{"formula": "IrCo2", "sg": "P-3m1", "case": "-1.2% uniaxial strain along [0001]", "xc": "r2SCAN", "remark": "not the ground state", "magnetization M [μB/atom]": 1.43}
{"formula": "BaFe₂HfO₆", "sg": "P4/mmm, #123", "xc": "PBEsol", "magnetization M [μB/atom]": 0.41}
{"formula": "Fe", "sg": "I4/mmm", "case": "-1% biaxial strain in the (100) plane", "lab value": "Fe (bct, I4/mmm): saturation moment per atom 2.2 μB (40 K, 0.8 nm film on MgO(001), Au capped, polarised neutron reflection)", "xc": "PBE", "magnetization M [μB/atom]": 0.00}
{"formula": "MnGa2O4", "sg": "Fd-3m", "xc": "HSE06", "magnetization M [μB/atom]": 0.00}
{"formula": "CrFePtPd", "sg": "Pmm2, #25", "xc": "rSCAN", "magnetization M [μB/atom]": 0.00}
{"formula": "CrAu₄", "sg": "I4/m, #87", "case": "alternating spin-up and spin-down (101) planes", "xc": "PBE", "magnetization M [μB/atom]": 0.00}
{"formula": "Fe₃Co₂Pd", "sg": "P4/mmm, #123", "xc": "PBE", "magnetization M [μB/atom]": 2.02}
{"formula": "CsFeInF6", "sg": "Imma", "xc": "r2SCAN", "magnetization M [μB/atom]": 0.00}
{"formula": "Sr₂RuSnO₆", "sg": "C2/m, #12", "case": "ε = +1% along [100], all other strain components zero", "xc": "PBEsol", "magnetization M [μB/atom]": 0.20}
{"formula": "NiAlF₅", "sg": "C2/m, #12", "case": "-1.6% equibiaxial strain in (001)", "xc": "PBEsol+U", "magnetization M [μB/atom]": 0.00}
{"formula": "MnCoB₂", "sg": "I-4m2, #119", "lab value": "Co0.5Mn0.5B (alloy, Pnma): saturation moment per atom 0.4245 μB (VSM)", "xc": "r2SCAN", "magnetization M [μB/atom]": 0.55}
{"formula": "Cu3Au-type MnPt₃", "case": "alternating spin-up and spin-down (110) planes", "lab value": "MnPt3 (Cu3Au type, Pm-3m): saturation moment per atom 1.03 μB (77 K)", "xc": "PBE", "magnetization M [μB/atom]": 0.00}
{"formula": "MnC₂O₆", "sg": "P2₁/c, #14", "case": "ferromagnetic", "xc": "PBE+D3(BJ)", "magnetization M [μB/atom]": 0.33}
{"formula": "Co₄Al₃Fe", "sg": "P4/mmm, #123", "xc": "PBE", "magnetization M [μB/atom]": 0.66}
{"formula": "Li₃V₂SbO₆", "sg": "C2/m, #12", "xc": "PBE", "magnetization M [μB/atom]": 0.33}
{"formula": "Mn₃GeC", "sg": "Pm-3m, #221", "xc": "LDA (VWN)", "magnetization M [μB/atom]": 0.57}
{"formula": "Li₂FeNi₃O₈", "sg": "R-3m, #166", "case": "+2.25% equibiaxial strain in (0001)", "xc": "LDA", "magnetization M [μB/atom]": 0.01}
{"formula": "VMoSe₃Te", "sg": "P3m1, #156", "case": "in the unit cell of WMoSe₃Te", "xc": "LDA", "magnetization M [μB/atom]": 0.11}
{"formula": "Y₄Co₄CuP₈", "sg": "Amm2, #38", "xc": "PBE", "magnetization M [μB/atom]": 0.12}
{"formula": "O3-KCrS₂", "case": "-2.4% equibiaxial strain in (0001)", "xc": "LDA", "magnetization M [μB/atom]": 0.75}
{"formula": "MnFePdCo", "sg": "P4mm, #99", "xc": "WC", "magnetization M [μB/atom]": 2.11}
{"formula": "CoGa₂O₄", "sg": "Fd-3m, #227", "case": "under uniaxial strain of -1% in the [110] direction", "xc": "revPBE", "magnetization M [μB/atom]": 0.00}
{"formula": "AgCo2Ni", "sg": "Pmm2", "case": "on the lattice of RhCo2Ni", "xc": "PBE", "magnetization M [μB/atom]": 0.98}
{"formula": "NiZn₃", "sg": "Pm-3m, #221", "case": "in the unit cell of NiPt₃", "xc": "PBEsol", "magnetization M [μB/atom]": 0.00}
{"formula": "L12 Fe₃Ga", "xc": "LDA (VWN)", "magnetization M [μB/atom]": 1.69}
{"formula": "RbGd2CuS4", "sg": "Cmcm", "xc": "PBE+U", "magnetization M [μB/atom]": 0.00}
{"formula": "Sr3Ni2O5", "sg": "Immm", "case": "+2.4% biaxial strain in the (100) plane, other dimensions held", "xc": "PBE", "magnetization M [μB/atom]": 0.08}
{"formula": "Fe₃PtPd", "sg": "P4mm, #99", "xc": "PBE", "magnetization M [μB/atom]": 1.78}
{"formula": "TaFeGe", "sg": "P-62m, #189", "case": "in the unit cell of CrFeGe", "xc": "r2SCAN", "magnetization M [μB/atom]": 0.49}
{"formula": "CuZnCr₄O₈", "sg": "I-4m2, #119", "xc": "PBEsol", "magnetization M [μB/atom]": 0.00}
{"formula": "NaVO₂", "sg": "C2/m, #12", "case": "+0.5% equibiaxial strain in (001)", "xc": "PBEsol", "magnetization M [μB/atom]": 0.00}
{"formula": "VPtS₂Se₂", "sg": "P-3m1, #164", "xc": "WC", "magnetization M [μB/atom]": 0.21}